## Cd2ZnTe3 in P3m1, (11-20) surface, 4.6 Å film
HSE06@PBE results
calculated min. direct gap: 2.731 eV

## MgO
PBEsol results
calculated min. direct gap: 4.650 eV
observed: band gap = 7.7 eV (direct, optical)

## Al3Sb2P in Cmc21
HSE06 results
calculated min. direct gap: 2.109 eV

## Sr2Ca2SiGe in Pmn21, (100) surface, 7.4 Å film
PBEsol results
remark: doubtful: the gap is so narrow that the bands may be crossed or inverted
calculated min. direct gap: 0.087 eV

## CdI2-type MgCl2, nanosheet, 2-layer
PBE0 results
calculated min. direct gap: 7.940 eV
observed: bulk MgCl2 (R-3m): band gap = 9.2 eV

## vacancy-ordered double perovskite Cs2PbCl6, (110) slab, 7.7-Å-thick slab
HSE06@PBE results
calculated min. direct gap: 2.787 eV

## GaAlO3 in R3c, (11-20) slab, 9.7-Å-thick slab
HSE06@PBE results
calculated min. direct gap: 4.123 eV
observed: GaAlO3 (alloy, R-3c): band gap = 6.45 eV (film, XPS energy-loss onset)

## orthorhombic ZnGeN2 in Pna21, (010) slab, 9.7-Å-thick slab
HSE06@PBE results
calculated min. direct gap: 2.840 eV
observed: bulk ZnGeN2 (Pna21): band gap = 3.4 eV (direct)

## baddeleyite-type NbNO, (001) slab, 5.1-Å-thick slab
PBEsol results
calculated min. direct gap: 1.662 eV
observed: NbNO (P21/c): optical gap = 2.1 eV (at an unstated temperature, on a film)

## Ge5SSeTe3 in Cm
HSE06 results
calculated min. direct gap: 0.974 eV

## ordered MoS0.25Se1.75 in Cm
HSE06@PBE results
calculated min. direct gap: 1.756 eV

## zinc-blende GaN in F-43m, (110) surface, 4.8 Å film
PBE+D3(BJ) results
calculated min. direct gap: 1.686 eV
observed: bulk GaN (zincblende, F-43m): band gap = 3.27 eV (direct)

## SrBi2O6 in P-31m, (11-20) slab, 11.1-Å-thick slab
HSE06 results
calculated min. direct gap: 2.387 eV

## CuPt-ordered In0.5Ga0.5P
PBEsol results
calculated min. direct gap: 0.659 eV
observed: band gap = 1.85 eV (CuPt-ordered, 298 K, ordered alloy, smallest gap observed)

## Al3N2As in Imm2, (100) slab, 9.9-Å-thick slab
PBE+D3(BJ) results
calculated min. direct gap: 1.382 eV

## ordered Ga0.2Al0.8Sb in Imm2, (100) slab, 4.4-Å-thick slab
PBE results
calculated min. direct gap: 1.419 eV
observed: Ga0.2Al0.8Sb (alloy, F-43m): band gap = 1.49 eV (300 K, cast ingot, p-type 8.6e17 to 2.8e18 cm-3, optical)